DFT results

According to r2SCAN, thallium(I) orthovanadate (Imm2, #44) (-1.5% strain applied along the [100] axis) has a static dielectric constant κ of 20.5.

At the LDA level, La2CuO2 (I4/mmm, #139) shows an atomic volume of 19.8 Å^3/atom.

At the r2SCAN+rVV10 level, MnFePt2Ni4 (C222, #21) shows a theoretical band gap Eg of 0.00 eV.

In the lab, Ga0.4Al0.6N (alloy, P63mc) shows a band gap of 5.0 eV (film, 10 K, band-edge photoluminescence peak). At the PBE0 level, ordered Ga0.4Al0.6N (I4/mmm, #139) (pressure: 6 GPa) shows a theoretical minimum direct band gap of 5.253 eV.

According to r2SCAN, Sn3Ge4C (P3m1) (at 1.5 GPa) has an atomic volume of 23.5 Å^3/atom.

According to HSE06, distrontium germanide (Fm-3m, #225) has a theoretical minimum direct band gap of 0.766 eV.

At the PBEsol level, CsRbPbZn2S4 (Cm) shows a hole effective mass (harmonic mean over directions) of 1.135 m_0, a Hill shear modulus of 17.65 GPa, a Young's modulus E in the Hill approximation of 44.36 GPa, a highest Gamma-point phonon wavenumber of the calculated cell of 319.1 cm⁻¹, an excess enthalpy over a mechanical mixture of C2/m Cs2PbZn2S4 and C2/m Rb2PbZn2S4 of 1.935 meV per atom and a Voigt-Reuss-Hill Poisson ratio ν_VRH of 0.256.

At the WC level, L21 TaNi2Al (biaxial ε∥ = +1%, (001) plane) shows an atomic volume of 13.1 Å^3/atom.